First-principles data

Calculations on Li6S2Se (I4/mmm) (+0.75% biaxial strain in the (001) plane) with r²SCAN yield a min. optical phonon freq. at Γ (imag. as negative) of 121.0 cm^-1, a one-third of the trace of the high-frequency dielectric tensor of 3.751, an orientationally averaged refractive index in the long-wavelength limit of 1.937 and an extraordinary minus ordinary refractive index of -0.003.

Calculations on monoclinic C2Br4S2 (P21/c, no. 14) with GW (G₀W₀@PBEsol) yield a theoretical electronic band gap of 3.97 eV.

With HSE06, we obtain for In4AlGaP4Sb2 (P1) a theoretical lowest direct band-gap energy E_dir of 0.824 eV.

With SCAN, we obtain for trigonal NaGeSb (P3m1, no. 156) a mean atomic volume of 27.5 Å3/atom.

Calculations on Li3Ag2AuF6 (C2/m) with AK13 (remark: doubtful) yield a harmonic mean of the directional hole effective masses of 1.031 m_0.

Calculations on SrHfP2O8 (P-3) with HISS+SOC yield a theoretical electronic band gap of 6.97 eV.

With PBEsol, we obtain for tetragonal ordered CdSn0.5Si0.5P2 (I-4, no. 82) (at the lattice parameters of Hg2SnSiP4) a theoretical electronic band gap of 1.17 eV.

With N12, we obtain for Ag2ScF5 (Immm) a theoretical electronic band gap of 2.00 eV.

Calculations on tetragonal Hf2Mo (P4/mmm, no. 123) (at the lattice parameters of Ta2Mo) with HSE06 yield a theoretical electronic band gap of 0.00 eV.

Calculations on MgCdZn2O4 (Cmmm) (+1.5% shear strain between [010] and [001]) with PBEsol yield a theoretical lowest direct band-gap energy E_dir of 0.836 eV.

With PET-OMat-S (machine-learned potential), we obtain for trigonal ordered In0.25Al0.75P0.5Sb0.5 (P3m1, no. 156) a bulk modulus of 56 GPa.

Calculations on tetragonal GeC (P42/mnm, no. 136) with SOGGA11 yield a one-third of the trace of the high-frequency dielectric tensor of 8.019, an orientationally averaged refractive index in the long-wavelength limit of 2.832 and an extraordinary minus ordinary refractive index of -0.103.

Calculations on orthorhombic LuZr3 (Pmm2, no. 25) with r²SCAN yield an enthalpy of formation of 0.01 eV per atom.

With r²SCAN, we obtain for hexagonal LaPd2Al3 (P6/mmm, no. 191) a mean atomic volume of 18.6 Å3/atom. Measurements on LaPd2Al3 (P6/mmm) find a volume of 18.51 Å³/atom (diffraction).

Calculations on Cu2GeTe3 (Imm2) (-0.75% uniaxial strain along [001]) with r2SCAN-L yield a theoretical electronic band gap of 0.00 eV.

With PET-MAD-S 1.6 (machine-learned potential), we obtain for ScRhAu2 (P4/mmm) (+3% uniaxial strain along [110], other dimensions held) a min. optical phonon freq. at Γ (imag. as negative) of 84.86 cm^-1.

Calculations on W2Mo2Si7Ge (I4mm) (at 3 GPa) with HISS+SOC yield a D(E) averaged from about 0.4 eV below to about 0.4 eV above E_F of 0.056 states/eV per atom.

With PBEsol, we obtain for orthorhombic CaPtGe (Imm2, no. 44) (P = 3 GPa) a min. optical phonon freq. at Γ (imag. as negative) of 80.73 cm^-1.

Calculations on monoclinic Nb6Cr (C2/m, no. 12) with PBEsol (remark: without LO-TO splitting) yield a maximum zone-center phonon frequency (no LO-TO splitting) of 235 cm^-1.

With HISS, we obtain for AgTaCl6 (R-3) (at 1 GPa) (remark: without LO-TO splitting) a maximum zone-center phonon frequency (no LO-TO splitting) of 398 cm^-1.

With r2SCAN+D3(BJ), we obtain for trigonal ordered Ga0.625Al0.375Te0.125Se0.875 (P3m1, no. 156) (under biaxial strain of -1.5% in the (0001) plane) a ΔE vs. the undeformed cell of 4.423 meV/atom and a mean biaxial stress (tension positive) of -1.911 GPa.

With r²SCAN, we obtain for tetragonal TiRhNi2 (I4/mmm, no. 139) a D(E) averaged from about 0.2 eV below to about 0.2 eV above E_F of 0.630 states/eV per atom, a mean Fermi speed of 2.694 10⁵ m/s, a spin polarization near E_F of -48.66 % and a largest on-site spin moment of 0.519 μB.

Calculations on BaPdTe (F-43m) with r²SCAN yield a theoretical electronic band gap of 0.96 eV.

With HSE03, we obtain for cubic Fr2AgGaF6 (Fm-3m, no. 225) (under biaxial strain of +1.5% in the (111) plane) (remark: without LO-TO splitting) a maximum zone-center phonon frequency (no LO-TO splitting) of 491 cm^-1.

With PET-MAD-S 1.6 (machine-learned potential), we obtain for monoclinic ordered Sc0.5Al0.5N (P2/m, no. 10) a mean atomic volume of 9.8 Å3/atom.

Calculations on rhombohedral Cd5PbSSe5 (R3, no. 146) with PBEsol yield an elastic modulus C13 of 42.06 GPa, an elastic modulus C33 of 57.60 GPa, an elastic modulus C44 of 9.79 GPa, a Poisson's ratio (Voigt–Reuss–Hill average) of 0.408, a polycrystalline P-wave velocity of 3.242 km/s and a S-wave velocity of the polycrystalline material of 1.277 km/s.

With BLYP+U, we obtain for HfTiN2O (I4mm) (+1.6% biaxial strain in the (110) plane, other dimensions held) (remark: without LO-TO splitting) a maximum zone-center phonon frequency (no LO-TO splitting) of 713 cm^-1.

Calculations on orthorhombic BaSI (Immm, no. 71) with PBEsol yield a static dielectric constant ε_0 of 7.4.

With rSCAN, we obtain for hexagonal Ta5NbC6 (P-62m, no. 189) a theoretical electronic band gap of 0.00 eV.

With rVV10, we obtain for monoclinic Ta2NbGeSi5 (C2, no. 5) a D(E) averaged from about 0.2 eV below to about 0.2 eV above E_F of 0.365 states/eV per atom.

Calculations on cubic TaRhCu4 (F-43m, no. 216) with PBEsol yield a theoretical electronic band gap of 0.00 eV.

Calculations on tetragonal ordered Sc0.5In0.25Ga0.25N (P4mm, no. 99) with HSE06 yield an enthalpy of formation of -0.98 eV per atom.